First-principles data

| compound | space group | system | method | remark | result | experimental value |
|---|---|---|---|---|---|---|
| orthorhombic MgCdZnS3 | C2221, no. 20 | - | GGA-PBEsol | - | orientationally averaged electronic relative permittivity εr,∞ 5.383; long-wavelength index of refraction (isotropic average) 2.320 | - |
| orthorhombic Al3AsSb2 | Imm2, no. 44 | neutral aluminum vacancy defect (next to 2 As and 2 Sb), 30-atom cell, chemical potentials of the pure elements | MACE-MPA-0+D3(BJ) (machine-learned potential) | - | ΔEf 1.9 eV | - |
| tetragonal CdZn2S2Se | I-4m2, no. 119 | neutral cadmium vacancy defect, 30-atom cell, chemical potentials of the pure elements | GGA-PBEsol | - | ΔEf 3.6 eV | - |
| tetragonal TeO2 | P43212, no. 96 | neutral oxygen vacancy defect, periodic cell with 24 atoms | GGA-PBE | - | largest host-atom relaxation distance 0.230 angstrom | - |
| tetragonal RuNiSi4 | P4/mmm, no. 123 | (101)-oriented surface, 12.7 Å slab | GGA-PBEsol | - | electronic density of states near the Fermi level (within about 0.2 eV) 0.312 states/eV per atom | - |
| AlGaPAs | Pmc21 | (010) surface, 13.6 Å film | GGA-PBE | - | calculated Eg (direct) 1.341 eV | - |
| GeSi3O8 | C2 | Sb substituting for Si (site 1 of 2), 1 in 12 | GGA-PBE | - | total spin moment ms of the cell 1 μ_B; highest spin magnetic moment among all atomic sites 0.218 μ_B | - |
| rhombohedral Cd2SnGeO6 | R3, no. 146 | neutral tin vacancy defect, 40-atom cell, chemical potentials of the pure elements | LDA | doubtful: it includes the strain energy of another functional's geometry | ΔEf 9.8 eV | - |
| orthorhombic Cs2PtIBr3 | Amm2, no. 38 | selenium at the iodine position, on 1 of 4 sublattice sites | r2SCANh | doubtful | calculated maximum gap around the Fermi energy 1.247 eV | - |
| NaCuSe | P4/nmm | (100) surface, 10.1 Å film | HSE | - | calculated Eg 1.1 eV | - |
| Pb6ZnSnSe3Te5 | Amm2 | - | SevenNet-0 (machine-learned potential) | - | maximum phonon frequency at Γ (simulation cell) 131.1 cm⁻¹ | - |
| PtPd | C2/m | (100) surface, 4.6 Å film | GGA-PBE | - | work function φ 5.5 eV | - |
| alpha-Sn | Fd-3m, no. 227 | - | r²SCAN | - | average volume per atom 35 Å³ per atom | volume = 34.19 Å³/atom (diffraction) |
| orthorhombic Co3Pd | Imm2, no. 44 | (100)-oriented surface, 6.4 Å slab | GGA-PBE | - | electronic density of states near the Fermi level (within about 0.2 eV) 1.203 states/eV per atom; spin polarization near the Fermi level -73.36 %; highest spin magnetic moment among all atomic sites 2.041 μ_B | - |
| VFe | - | (110) surface slab, roughly 10 Å in thickness, outermost V sites occupied by Co | WC | doubtful | electronic density of states near the Fermi level (within about 0.2 eV) 1.161 states/eV per atom; spin polarization near the Fermi level -16.37 %; highest spin magnetic moment among all atomic sites 2.498 μ_B | - |
| orthorhombic Ni2GeSi | Pmc21, no. 26 | (010)-oriented surface, 16.8 Å slab | GGA-PBE | - | electronic density of states near the Fermi level (within about 0.2 eV) 0.416 states/eV per atom | - |
| orthorhombic SiGe | Imm2, no. 44 | neutral germanium vacancy defect, Si-rich limit, 32-atom supercell, -1% (001) biaxial strain ({100} of the parent tetragonal lattice) | PET-MAD-S 1.6 (machine-learned potential) | - | ΔEf 3.6 eV | - |
| orthorhombic TaWSi4 | Cmmm, no. 65 | (010)-oriented surface, 4.0 Å slab | GGA-PBE | doubtful: it includes the strain energy of another functional's geometry | surface energy γ 2.3 J/m^2 | - |
| WRuO4 | - | (100) film, about 10 Å thick ({110} on the underlying tetragonal axes), with Se for the outermost O | HSE | doubtful: this k-mesh is coarse for a metal | work function φ 4.8 eV | - |
| hexagonal Li2SrHfGe2 | P-62m, no. 189 | bismuth at the germanium position (next to 6 Li), on 1 of 12 sublattice sites | RPBE | doubtful: it includes the strain energy of another functional's geometry | energy of substitution -0.2 eV | - |
| hexagonal Pt6SiGe2 | P-6, no. 174 | - | LDA | doubtful: it includes the strain energy of another functional's geometry | formation enthalpy -0.4 eV per atom | - |
| 2H-MoSe2 | P63/mmc, no. 194 | neutral interstitial molybdenum, 24-atom supercell, Se-rich conditions | LDA | doubtful: it includes the strain energy of another functional's geometry | ΔEf 4.8 eV | - |
| tetragonal InTe | I4/mcm, no. 140 | (100)-oriented surface, 4.3 Å slab | PET-MAD-S 1.6 (machine-learned potential) | - | surface energy γ 0.2 J/m^2 | - |
| Cd2SSe | P3m1 | neutral S vacancy, 36-atom cell, from the pure elements | revPBE+D3 | doubtful: it includes the strain energy of another functional's geometry | ΔEf 3.1 eV | - |
| alpha-Sc | - | - | SevenNet-l3i5 (machine-learned potential) | - | average volume per atom 25 Å³ per atom | volume = 24.81 Å³/atom (diffraction) |
| Bi5SbSe9 | - | two-dimensional crystal | GGA-PBEsol | - | mean distance to the closest neighbouring atom 2.850 angstrom; separation of the outermost nuclei along the surface normal 6.955 angstrom; unit cell dimension a 7.089 angstrom; average bond length from Sb to its 6 closest atoms 2.889 angstrom; average bond length from Bi to its 6 closest atoms 2.947 angstrom | - |
| rhombohedral Cd18TeSe17 | R3m, no. 160 | - | HSE | - | calculated maximum gap around the Fermi energy 1.598 eV; calculated ε(lowest unoccupied) − ε(highest occupied) 1.598 eV | - |
| orthorhombic Sb2Se3 | Pnma, no. 62 | two-dimensional crystal, number of layers: 1 | HSE06@PBE | - | ionization potential 5.5 eV | Sb2Se3 (orthorhombic, Pbnm setting, Pnma): ionisation energy = 5.13 eV ((100) face, XPS valence band edge and secondary electron cut-off) |
| cubic CdO | F-43m, no. 216 | (110)-oriented surface, 7.2 Å slab | PBE+D3 | - | EA 4.9 eV | - |
| tetragonal Ge2CO2 | I-4m2, no. 119 | neutral carbon vacancy defect, 25-atom cell, chemical potentials of the pure elements | SevenNet-0+D3(BJ) (machine-learned potential) | - | ΔEf 0.0 eV | - |
| rhombohedral Au9Cd3Sn2Pb | R3, no. 146 | - | GGA-PBEsol | - | formation enthalpy -0.1 eV per atom | - |
| tetragonal V2Fe2BiAs | P-4m2, no. 115 | - | r2SCAN+rVV10 | - | average volume per atom 15 Å³ per atom | - |